Computed values

1. monoclinic Y2O3 in C2/m, no. 12: HSE06 hybrid DFT computed minimum vertical gap between the valence and conduction bands 5.84 eV, computed band gap with SOC 5.62 eV, volumetric mass density 5.49 g/cm3, decomposition energy ΔE_d (compound minus competing phases) 48 meV per atom [experiment: density 5.41 g/cm³ (monoclinic, theoretical (X-ray) density); Y2O3 (Ia-3): band gap 5.6 eV (approximate), band gap 5.8 eV]
2. orthorhombic TbCoO3: HSE06 hybrid DFT (remark: 4f levels left out) computed minimum vertical gap between the valence and conduction bands 3.17 eV
3. calcite LuBO3: HSE06 hybrid DFT computed minimum vertical gap between the valence and conduction bands 7.35 eV, computed band gap with SOC 6.98 eV
4. tetragonal Ag6MgS4 in P42/nmc, no. 137: HSE06 hybrid DFT computed minimum vertical gap between the valence and conduction bands 1.45 eV
5. InAlN2 in Pmc21: r2SCAN meta-GGA computed minimum vertical gap between the valence and conduction bands 1.78 eV [experiment: Al0.5In0.5N (alloy, wurtzite, P63mc): optical gap 2.56 eV (film, sputtered on sapphire, degenerate n-type 10^20-10^21 cm-3, Burstein-Moss shifted)]
6. orthorhombic Sm3SbO7 in Cmcm, no. 63: HSE06 hybrid DFT (remark: 4f levels left out) computed minimum vertical gap between the valence and conduction bands 4.86 eV
7. triclinic Cu2ZnSnSe3S in P1, no. 1: HSE06 hybrid DFT computed minimum vertical gap between the valence and conduction bands 0.91 eV [experiment: Cu2ZnSn(S0.25Se0.75)4 (alloy, kesterite, I-4): optical gap 1.1 eV (film, solar cell absorber, S/(S+Se) ratio by EDS, external quantum efficiency)]
8. zinc-blende NaCl: HSE06 hybrid DFT computed minimum vertical gap between the valence and conduction bands 6.25 eV [experiment: NaCl (Fm-3m): band gap 8.81 eV]
9. rhombohedral CdAlSbSe in R3m, no. 160: HSE06 hybrid DFT computed minimum vertical gap between the valence and conduction bands 1.27 eV, computed band gap with SOC 1.06 eV
10. Er2Sn2O7 in Fd-3m: HSE06 hybrid DFT (remark: 4f levels left out) computed minimum vertical gap between the valence and conduction bands 4.57 eV, computed band gap with SOC 4.56 eV
11. triclinic Tl2SiSe3 in P-1, no. 2: HSE06 hybrid DFT computed minimum vertical gap between the valence and conduction bands 2.20 eV
12. tetragonal Ga2GeSe in I-42d, no. 122: HSE06 hybrid DFT computed minimum vertical gap between the valence and conduction bands 1.28 eV
13. fresnoite-type Ba2VSi2O8: HSE06 hybrid DFT computed minimum vertical gap between the valence and conduction bands 4.14 eV
14. rhombohedral Zn3BeS4 in R3m, no. 160: HSE06 hybrid DFT computed minimum vertical gap between the valence and conduction bands 3.88 eV
15. orthorhombic AgTaWO6 in Ima2, no. 46: HSE06 hybrid DFT computed minimum vertical gap between the valence and conduction bands 4.21 eV
16. tetragonal Ra3Tm2O6 in I4/mmm, no. 139: HSE06 hybrid DFT (remark: 4f levels left out) computed minimum vertical gap between the valence and conduction bands 3.71 eV, computed band gap with SOC 3.72 eV
17. orthorhombic Sr4Ga6O13 in Iba2, no. 45: HSE06 hybrid DFT computed minimum vertical gap between the valence and conduction bands 3.35 eV, volumetric mass density 5.71 g/cm3, decomposition energy ΔE_d (compound minus competing phases) 104 meV per atom
18. CaMgO2 in Pmmn: HSE06 hybrid DFT computed minimum vertical gap between the valence and conduction bands 5.95 eV
19. MgNb2O6 in Pbcn: HSE06 hybrid DFT computed minimum vertical gap between the valence and conduction bands 5.20 eV [experiment: optical gap 4.2 eV (single crystal, 15 K, optical absorption edge)]
20. rhombohedral CdHf(BO3)2 in R-3, no. 148: r2SCAN meta-GGA computed minimum vertical gap between the valence and conduction bands 5.17 eV
21. tetragonal KLaTe4 in P4/nbm, no. 125: HSE06 hybrid DFT computed minimum vertical gap between the valence and conduction bands 1.85 eV, computed band gap with SOC 0.94 eV
22. Sr2Sb2O5 in P21/m: HSE06 hybrid DFT computed minimum vertical gap between the valence and conduction bands 3.28 eV, computed band gap with SOC 3.13 eV, volumetric mass density 4.96 g/cm3, decomposition energy ΔE_d (compound minus competing phases) -57 meV per atom
23. monoclinic Bi5TiNbWO15 in Cc, no. 9: HSE06 hybrid DFT computed minimum vertical gap between the valence and conduction bands 3.33 eV, computed band gap with SOC 3.12 eV
24. triclinic BC18O2F15 in P-1, no. 2: HSE06 hybrid DFT computed minimum vertical gap between the valence and conduction bands 4.83 eV
25. cubic Ba3SrO4 in Pm-3m, no. 221: HSE06 hybrid DFT computed minimum vertical gap between the valence and conduction bands 3.46 eV
26. orthorhombic BaLaAuS3 in Pnma, no. 62: HSE06 hybrid DFT computed minimum vertical gap between the valence and conduction bands 2.69 eV, computed band gap with SOC 2.61 eV
27. rhombohedral MgIn2N2 in R-3m, no. 166: HSE06 hybrid DFT computed minimum vertical gap between the valence and conduction bands 1.18 eV, computed band gap with SOC 1.11 eV
28. 3C-SiC in F-43m: r2SCAN meta-GGA computed minimum vertical gap between the valence and conduction bands 5.04 eV [experiment: smallest direct gap 6.0 eV (cubic, 300 K)]
29. monoclinic Hg2As3Br in C2/c, no. 15: HSE06 hybrid DFT computed minimum vertical gap between the valence and conduction bands 1.80 eV, computed band gap with SOC 1.45 eV
30. rhombohedral CdHfO3 in R-3, no. 148: HSE06 hybrid DFT computed minimum vertical gap between the valence and conduction bands 4.75 eV, computed band gap with SOC 4.57 eV
31. monoclinic AuInSe2 in C2/m, no. 12: r²SCAN+rVV10 computed minimum vertical gap between the valence and conduction bands 0.74 eV
32. Nd3GaO6 in Cmc21: HSE06 hybrid DFT (remark: 4f levels left out) computed minimum vertical gap between the valence and conduction bands 5.48 eV, computed band gap with SOC 5.30 eV